PET-OMat-S (machine-learned potential) gives the calcium molybdenum nitride CaMoN2 in Pmmn, #59 an energy of formation of -0.75 eV/atom.
r2SCAN+D3(BJ)-ATM+SOC gives La3Pd4Zn4 intermetallic in Immm, #71 (remark: doubtful: it includes the strain energy of another functional's geometry) an energy of formation of -0.71 eV/atom.
BEEF-vdW gives the copper cadmium tin telluride Cu2CdSnTe4 in Aem2, #39 an energy of formation of -0.17 eV/atom.
r2SCAN+D3(BJ)-ATM gives C20H12N4S4 in C2/c, #15 an energy of formation of 0.01 eV/atom.
HSE06 hybrid DFT predicts that the iridium germanide IrGe in P63/mmc, #194 has an energy of formation of -0.37 eV/atom. When IrGe (Pnma) is measured, the formation enthalpy is -66.2 kJ/mol (by direct synthesis calorimetry).
PET-OMat-S (machine-learned potential) gives Al1 As5 Ga6 N2 in Cm, #8 an energy of formation of -0.24 eV/atom.
vdW-DF-cx predicts that the strontium tungsten fluoride SrWF6 in Fm-3m, #225 (I4/m starting geometry) has an energy of formation of -2.95 eV/atom.
SOGGA predicts that Hf5C4O in R-3m has an energy of formation of -1.36 eV/atom.
PET-MAD-S 1.6 (machine-learned potential) predicts that BaSrAu2Sn intermetallic in Imm2, #44 (ordered Imm2 structure with 47% unlike-atom pairs) has an energy of formation of -0.80 eV/atom.
r2SCAN+rVV10 gives the hafnium zirconium vanadium selenide HfZr2VSe8 in P2/m, #10 (remark: doubtful: it includes the strain energy of another functional's geometry) an energy of formation of -1.35 eV/atom.
RPA@r2SCAN predicts that Hf2V3Os intermetallic in R-3m, #166 has an energy of formation of -0.34 eV/atom.
BLYP gives Ni4Cu3In3 intermetallic in P2/m, #10 an energy of formation of 0.13 eV/atom.
r2SCAN meta-GGA predicts that Co4Al3Si in P4/mmm has an energy of formation of -0.54 eV/atom.
MS-PBEl predicts that Mn1 Se2 Te4 W2 in P3m1, #156 (remark: not the ground state; doubtful: it includes the strain energy of another functional's geometry) has an energy of formation of -0.17 eV/atom.
DFT (PBEsol) gives Ge1 Hf1 Si1 Zr1 in Pmmm, #47 an energy of formation of -0.59 eV/atom.
optB88-vdW gives RhMn3Ag2 intermetallic in Pm, #6 (remark: doubtful: it includes the strain energy of another functional's geometry) an energy of formation of 0.21 eV/atom.
r2SCAN meta-GGA predicts that the silver aluminum sulfide Ag3AlS4 in Pc, #7 has an energy of formation of -0.39 eV/atom.
r2SCAN meta-GGA predicts that the strontium platinum nickel oxide Sr2PtNiO6 in R-3, #148 (remark: doubtful: it includes the strain energy of another functional's geometry) has an energy of formation of -1.73 eV/atom.
DFT (PBEsol) gives the lead silicide Pb3Si13 in R3m, #160 an energy of formation of 0.26 eV/atom.
HSE06 hybrid DFT predicts that SrPbCu2As2 in P-3m1 (remark: doubtful: it includes the strain energy of another functional's geometry) has an energy of formation of -0.50 eV/atom.
r2SCAN+D3(BJ) predicts that the magnesium aluminum niobium carbide MgAl2Nb6C3 in Cc, #9 has an energy of formation of -0.53 eV/atom.
SOGGA gives Mg4AuCu2Ga intermetallic in R-3m, #166 an energy of formation of -0.20 eV/atom.
r2SCAN meta-GGA predicts that Au3 O1 P1 Se3 in Cm, #8 has an energy of formation of -0.22 eV/atom.
RPA@r2SCAN gives the cobalt palladium silicide CoPdSi in P4/nmm, #129 an energy of formation of -0.32 eV/atom.